Computed values

## Nb$_{4}$AuAlC$_{2}$ in P$\bar{6}$m2
r2SCAN meta-GGA results
average volume per atom: 14.8 Å³/atom

## Cs2ThI6(0001) in P-3m1, 13.7-Å-thick slab
MACE-MPA-0 (machine-learned potential) results
γ$_{surf}$: 0.03 J m⁻²

## Mg4Rh2AuCu in R-3m
r2SCAN meta-GGA results
unit cell dimension a: 4.425 Å
length of lattice vector c: 21.70 Å

## Hf$_{5}$Zr$_{3}$S$_{4}$ in Cm
r2SCAN meta-GGA results
theoretical density: 9.099 g/cm^3
average nearest-neighbor distance: 2.625 Å
unit cell dimension a: 24.31 Å
unit-cell parameter b: 3.399 Å
length of lattice vector c: 5.894 Å
conventional unit-cell parameter β: 104.0 °

## Pd$_{5}$Te$_{2}$ in C2/m
HSE06 hybrid DFT results
remark: doubtful: it includes the strain energy of another functional's geometry
E$_{f}$: -0.47 eV per atom

## Zr3GeO8 in P-43m
SevenNet-l3i5 (machine-learned potential) results
E$_{f}$: -2.92 eV per atom

## Ti2MoPt in P4/mmm
HSE06 hybrid DFT results
computed bandgap: 0.00 eV

## Pd$_{5}$In$_{2}$Ge in Pbam, (100) surface, 14.0 Å thick
HSE06 hybrid DFT results
near-Fermi-level density of states (DOS, window half-width ≈ 0.2 eV): 0.286 states/eV per atom

## La$_{6}$Pt$_{4}$CuAuIn$_{6}$ in P$\bar{6}$2m
HSE06 hybrid DFT results
computed bandgap: 0.00 eV

## BiSb$_{3}$Te$_{6}$ in P2$_{1}$/m, (010) surface, 4.3 Å thick
HSE06 hybrid DFT results
computed E$_{g}$^dir: 1.583 eV
observed: bulk BiSb3Te6 (alloy, R-3m): band gap 0.17 eV (FTIR absorption edge)

## In5N2PAs2 in Cm, neutral As vacancy (site 2 of 2), 30-atom cell
GGA-PBEsol results
average outward breathing displacement of the defect's nearest neighbours: -0.456 Å
maximum host-atom displacement: 0.681 Å

## HgPH$_{3}$ in P2$_{1}$/m, 2D sheet, 1 monolayer
DFT-LDA results
IP: 5.66 eV

## Sn2SeSO10 in C2, no. 5
r2SCAN meta-GGA results
remark: doubtful
harmonic mean of the directional hole effective masses: 3.105 mₑ

## TiNb2N3 in P-6m2
HSE06 hybrid DFT results
computed bandgap: 0.00 eV

## Sr$_{2}$CdTeO$_{6}$ in C2/m, (010) surface, 11.5 Å thick
GGA-PBEsol results
γ$_{surf}$: 0.97 J m⁻²

## HfTi$_{3}$C$_{2}$As$_{2}$ in P3m1
TM results
remark: doubtful: it includes the strain energy of another functional's geometry
E$_{f}$: -1.01 eV per atom